Experimentally, Fe3Ge (Pm-3m) has an ordered moment of 2.2 μB (for Fe, magnetization and Mossbauer spectroscopy). According to N12-SX, Fe3Ge [Pm-3m] has a mean density of states in a window of roughly ±0.2 eV centred on E_F of 0.377 states/eV per atom, a spin polarisation near the Fermi level of -0.49 % and a highest spin moment of any atom of 2.552 Bohr magnetons.
At the SG4 level, Ge3Si2C [P3m1] (+1% biaxial strain in the (10-10) plane, other dimensions held) shows a mean density of states in a window of roughly ±0.2 eV centred on E_F of 0.108 states/eV per atom, an elastic strain energy of 2.476 meV atom⁻¹ and a mean biaxial stress (tension positive) of 2.265 GPa.
According to LDA, PtNO2F6 [#65] has a mean density of states in a window of roughly ±0.2 eV centred on E_F of 0.713 states/eV per atom, a spin polarisation near the Fermi level of -66.46 % and a highest spin moment of any atom of 0.491 Bohr magnetons.
According to HSE06, MoIr [P4/mmm] has a mean density of states in a window of roughly ±0.2 eV centred on E_F of 0.359 states/eV per atom and a Fermi velocity averaged over the Fermi surface of 9.724 10⁵ m/s.
At the WC level, the niobium tungsten molybdenum carbide Nb2W2MoC5 [#156] shows a mean density of states in a window of roughly ±0.2 eV centred on E_F of 0.436 states/eV per atom.
According to r2SCAN+rVV10, the Mn-Pd-Cu compound MnPd2Cu [#225] has a mean density of states in a window of roughly ±0.2 eV centred on E_F of 0.204 states/eV per atom, a Fermi velocity averaged over the Fermi surface of 8.578 10⁵ m/s, a spin polarisation near the Fermi level of -5.25 % and a highest spin moment of any atom of 4.194 Bohr magnetons.
At the optB86b-vdW level, PdSb2 (palladium diantimonide) [#58] ([010] axis strained uniaxially by +2.4%) shows a mean density of states in a window of roughly ±0.2 eV centred on E_F of 0.411 states/eV per atom, an elastic strain energy of 5.362 meV atom⁻¹ and a stress along the uniaxial loading direction (positive for tension) of 2.920 GPa.
According to revTPSS, B1 cadmium oxide has a mean density of states in a window of roughly ±0.2 eV centred on E_F of 0.255 states/eV per atom, a Fermi velocity averaged over the Fermi surface of 2.254 10⁵ m/s and a total energy per atom referenced to the zinc-blende (B3) structure of -127.4 meV atom⁻¹.
At the HISS level, the V-Ni-Ga compound V4NiGa [#65] (same cell size and shape as V4AuGa) (remark: doubtful: the cell isn't fully relaxed) shows a mean density of states in a window of roughly ±0.2 eV centred on E_F of 0.819 states/eV per atom.
According to r2SCAN+rVV10, the molybdenum aluminum oxide MoAlO4 [#65] has a mean density of states in a window of roughly ±0.2 eV centred on E_F of 0.203 states/eV per atom.
According to HSE06, the hafnium indium sulfide Hf2InS [#160] (same cell size and shape as Ti2InS) has a mean density of states in a window of roughly ±0.2 eV centred on E_F of 0.333 states/eV per atom and a Fermi velocity averaged over the Fermi surface of 5.823 10⁵ m/s.
According to SCAN, the Ca-Mg-In compound CaMgIn [#129] has a mean density of states in a window of roughly ±0.2 eV centred on E_F of 0.424 states/eV per atom.
At the HSE06 level, the Pt-Ag-Cu compound Pt3Ag2Cu [#164] shows a mean density of states in a window of roughly ±0.2 eV centred on E_F of 0.311 states/eV per atom.
According to MS-PBEl, Ta2AlC MAX phase (biaxially strained by -1% in the (11-20) plane) has a mean density of states in a window of roughly ±0.2 eV centred on E_F of 0.330 states/eV per atom, an elastic strain energy of 3.687 meV atom⁻¹ and a mean biaxial stress (tension positive) of -4.006 GPa.
At the r2SCAN level, the Ba-Pd-Zn compound BaPdZn2 [#166] (biaxially strained by +2.4% in the (0001) plane) shows a mean density of states in a window of roughly ±0.2 eV centred on E_F of 0.528 states/eV per atom, a Fermi velocity averaged over the Fermi surface of 5.444 10⁵ m/s, an elastic strain energy of 12.29 meV atom⁻¹ and a mean biaxial stress (tension positive) of 3.290 GPa.
According to PBEsol, the hafnium nickel phosphide HfNiP [#187] (biaxially strained by +2.4% in the (0001) plane) has a mean density of states in a window of roughly ±0.2 eV centred on E_F of 0.561 states/eV per atom, a Fermi velocity averaged over the Fermi surface of 4.199 10⁵ m/s, an elastic strain energy of 18.81 meV atom⁻¹ and a mean biaxial stress (tension positive) of 8.923 GPa.
According to rSCAN, the strontium silver phosphide SrAgP [#187] (same cell size and shape as SrPdP) has a mean density of states in a window of roughly ±0.2 eV centred on E_F of 0.290 states/eV per atom and a Fermi velocity averaged over the Fermi surface of 3.958 10⁵ m/s.
At the LDA (VWN) level, the Mn-Rh-Al compound MnRh2Al3 [#123] shows a mean density of states in a window of roughly ±0.2 eV centred on E_F of 0.378 states/eV per atom, a spin polarisation near the Fermi level of -7.96 % and a highest spin moment of any atom of 2.190 Bohr magnetons.
At the HSE06 level, the Ru-Rh compound RuRh [#129] shows a mean density of states in a window of roughly ±0.2 eV centred on E_F of 0.818 states/eV per atom and a Fermi velocity averaged over the Fermi surface of 7.043 10⁵ m/s.
At the optPBE-vdW level, the Co-Al compound CoAl4 [#166] shows a mean density of states in a window of roughly ±0.2 eV centred on E_F of 0.498 states/eV per atom, a spin polarisation near the Fermi level of -18.06 % and a highest spin moment of any atom of 0.582 Bohr magnetons.
At the PBEsol level, the Pt-Ni compound PtNi5 [#187] (same cell size and shape as CoNi5) shows a mean density of states in a window of roughly ±0.2 eV centred on E_F of 1.807 states/eV per atom, a spin polarisation near the Fermi level of -80.17 % and a highest spin moment of any atom of 0.683 Bohr magnetons.
At the TASK level, Cd2SeTe [#59] shows a mean density of states in a window of roughly ±0.2 eV centred on E_F of 0.018 states/eV per atom.
At the HSE06 level, the Sr-Mg-Li compound Sr2MgLi [#99] shows a mean density of states in a window of roughly ±0.2 eV centred on E_F of 0.383 states/eV per atom, a Fermi velocity averaged over the Fermi surface of 5.501 10⁵ m/s, an isotropic shear modulus μ (Hill approximation) of 10.47 GPa, an aggregate Young's modulus Y (VRH) of 25.60 GPa, a C11 of 28.09 GPa and a C12 of 7.41 GPa.
At the HSE06 level, the Ta-Mo-Rh-Pt compound TaMoRhPt [#47] shows a mean density of states in a window of roughly ±0.2 eV centred on E_F of 0.339 states/eV per atom, a Fermi velocity averaged over the Fermi surface of 8.076 10⁵ m/s, an isotropic shear modulus μ (Hill approximation) of 154.7 GPa, an aggregate Young's modulus Y (VRH) of 393.9 GPa, a Poisson's ratio (Hill) of 0.273 and a v_L (polycrystal) of 5.607 km s⁻¹.
At the vdW-DF3-opt2 level, TiNi2 [Cmcm] (+2% uniaxial strain along [010]) (remark: doubtful: the average over energy may be far from the value at the Fermi level itself, and can even change the other way) shows a mean density of states in a window of roughly ±0.2 eV centred on E_F of 0.888 states/eV per atom.
At the r2SCAN level, TiPdPtGa [F-43m] (on the lattice of TiPdNiGa) shows a mean density of states in a window of roughly ±0.2 eV centred on E_F of 0.677 states/eV per atom and a Fermi velocity averaged over the Fermi surface of 3.465 10⁵ m/s.
At the SG4 level, the Sc-Zr-Ni-Al compound ScZrNi4Al2 [#187] shows a mean density of states in a window of roughly ±0.2 eV centred on E_F of 0.750 states/eV per atom.
According to TM, NiAs-type scandium monotelluride (under uniaxial strain of +3% in the [11-20] direction, other dimensions fixed) has a mean density of states in a window of roughly ±0.2 eV centred on E_F of 0.806 states/eV per atom and a stress along the uniaxial loading direction (positive for tension) of 2.853 GPa.
At the AM05 level, Mg2NbAg3 [P4/mmm] (on the lattice of Mg2NbPd3) shows a mean density of states in a window of roughly ±0.2 eV centred on E_F of 0.430 states/eV per atom.
According to GFN1-xTB (tight binding), Ge7C [#8] has a mean density of states in a window of roughly ±0.2 eV centred on E_F of 0.071 states/eV per atom.
According to vdW-DF3-opt2, ScMo5 [C2/m] (+1.5% biaxial strain in the (001) plane) has a mean density of states in a window of roughly ±0.2 eV centred on E_F of 0.695 states/eV per atom.
According to rSCAN, the Pt-Cu-Al compound Pt2CuAl3 [#164] has a mean density of states in a window of roughly ±0.2 eV centred on E_F of 0.209 states/eV per atom.